Computed values

Task: estimate the PBE+U result for Lu2Y3V2O12 in C2/m.
Answer: net magnetic moment 0.05 μB/atom

Task: estimate the LDA result for lacunar spinel Mo$_4$AlS$_8$ in F$\bar{4}$3m, no. 216.
Answer: net magnetic moment 0.00 μB/atom

Q: What does PBE give for BaCoSb in Pnma, no. 62?
A: The net magnetic moment is 0.50 μB/atom.

Experiment gives MnPtSb (C1b, F-43m) a saturation moment per atom of 1.38 μB (0 K, slowly cooled from 850 C, ordered).
Task: estimate the SCAN result for MnPtSb in P42/mmc.
Answer: net magnetic moment 1.52 μB/atom

Q: What does PBE give for Sr$_2$YRuO$_6$ (strontium yttrium ruthenate) in R$\bar{3}$, no. 148?
A: The net magnetic moment is 0.30 μB/atom.

Q: What does LDA give for NiAgPt2 in P4/mmm (on the lattice of NiAgCu2)?
A: The net magnetic moment is 0.00 μB/atom.

Q: What does PW91 give for Li$_2$MnV$_3$O$_8$ in R3m, no. 160 (at 2 GPa)?
A: The net magnetic moment is 0.57 μB/atom.

Q: What does PBE give for LuNi$_5$ in P6/mmm, no. 191 (-1% axial strain in the [1$\bar{1}$00] direction)?
A: The net magnetic moment is 0.26 μB/atom.

Task: estimate the PBE result for Mn3As2P10 in P21/c.
Answer: net magnetic moment 0.20 μB/atom

Q: What does PBEsol give for Nd$_2$CuO$_4$ (neodymium cuprate) in I4/mmm, no. 139 (+1.5% (001) biaxial strain, out-of-plane dimension fixed)?
A: The net magnetic moment is 0.80 μB/atom.

Measurements on unstrained Fe0.5Ni0.5 (alloy, Fm-3m) find a saturation moment per atom of 1.69 μB (experimental value quoted from Swartzendruber et al.).
Q: What does r2SCAN give for NiFe in P4/nmm, no. 129 ((110) biaxial strain, ε = -2%)?
A: The net magnetic moment is 1.70 μB/atom.

Task: estimate the revPBE result for a sheet of CrFeBr$_6$ (remark: not the ground state).
Answer: net magnetic moment 1.00 μB/atom